{"compound": "La3Y3Zn3AlSn2", "space_group": "Imm2", "method": "r2SCAN", "average volume per atom [A^3/atom]": 26.3}
{"compound": "Nb3C2P", "space_group": "P6_3/mmc", "method": "PET-MAD-S 1.6 (machine-learned potential)", "elastic stiffness c44 [GPa]": 168.3, "polycrystalline Poisson's ratio ν (Hill average)": 0.254, "isotropic aggregate V_P [km s⁻¹]": 7.407, "polycrystalline shear wave velocity [km s⁻¹]": 4.256, "θ_D^el [K]": 600.1}
{"compound": "Cu4TiTe4", "space_group": "I-42m", "system": "at 2 GPa", "method": "r2SCAN", "ΔV/V_0 [%]": -3.167}
{"compound": "SrMg2BiSb", "space_group": "Cmcm", "method": "optB88-vdW", "remark": "doubtful", "average electron effective mass [mₑ]": 0.29}
{"compound": "β-InSe", "space_group": "P6_3/mmc", "system": "+1% strain along [11-20], no Poisson relaxation", "method": "r2SCAN+D3(BJ)", "total energy per atom referenced to zero strain [meV per atom]": 0.632, "uniaxial stress (tension positive) [GPa]": 0.681}
{"compound": "MgScCu2", "space_group": "Fm-3m", "system": "-1% equibiaxial strain in (111)", "method": "HSE06", "remark": "without LO-TO splitting", "top zone-centre optical mode [1/cm]": 276}
{"compound": "Sc3AlN4", "space_group": "C2/m", "system": "+1.5% equibiaxial strain in (001)", "method": "vdW-DF2", "total energy per atom referenced to zero strain [meV per atom]": 5.619, "average in-plane stress (tensile positive) [GPa]": 5.301}
{"compound": "D03 Fe3Ge", "system": "+3% equibiaxial strain in (110)", "method": "HSE06", "remark": "doubtful: the cells may be in different spin or electronic states, so their differences needn't come from the stated change", "density of states within about 0.2 eV of the Fermi energy [states/eV per atom]": 0.357, "spin polarisation of the electronic states near the Fermi level [%]": -35.71, "max. atomic spin moment m_s [μ_B]": 2.963, "total energy per atom referenced to zero strain [meV per atom]": -44.65, "average in-plane stress (tensile positive) [GPa]": 1.417, "expt.": "unstrained Fe3Ge (Pm-3m): ordered moment = 2.2 μB (for Fe, by magnetisation measurements)"}
{"compound": "Ba2Zn3CdO6", "space_group": "C2", "method": "SevenNet-l3i5 (machine-learned potential)", "enthalpy of formation [eV atom⁻¹]": -1.71}
{"compound": "Ge2MnTe4", "space_group": "C2/m", "method": "PBEsol", "polycrystalline Poisson's ratio ν (Hill average)": 0.340, "isotropic aggregate V_P [km s⁻¹]": 3.064, "polycrystalline shear wave velocity [km s⁻¹]": 1.510, "θ_D^el [K]": 170.8}
{"compound": "SrZrO3", "space_group": "R-3", "method": "HSE06", "average volume per atom [A^3/atom]": 14.9, "expt.": "SrZrO3 (Pnma): volume = 13.79 Å³/atom (diffraction)"}
{"compound": "BaCF", "space_group": "C2/m", "system": "+2.4% equibiaxial strain in (001)", "method": "r2SCAN+D3(BJ)-ATM", "low-frequency dielectric constant": 8.7}
{"compound": "La2TiNbGe2", "space_group": "P-4m2", "method": "HSE06", "enthalpy of formation [eV atom⁻¹]": -0.68}
{"compound": "Bi2O2S", "space_group": "P-3m1", "method": "AM05", "remark": "without LO-TO splitting", "top zone-centre optical mode [1/cm]": 384}
{"compound": "CrB-type ZrSi", "system": "+1% equibiaxial strain in (010)", "method": "PBEsol", "softest optical mode frequency at q = 0 (negative if unstable) [1/cm]": 155.6}
{"compound": "Zr2TiN3", "space_group": "Immm", "method": "MACE-MPA-0 (machine-learned potential)", "Voigt–Reuss–Hill shear modulus [GPa]": 126.2, "isotropic Young's modulus in the Voigt–Reuss–Hill (VRH) scheme [GPa]": 323.5, "polycrystalline Poisson's ratio ν (Hill average)": 0.281, "isotropic aggregate V_P [km s⁻¹]": 7.942, "polycrystalline shear wave velocity [km s⁻¹]": 4.381, "θ_D^el [K]": 644.7}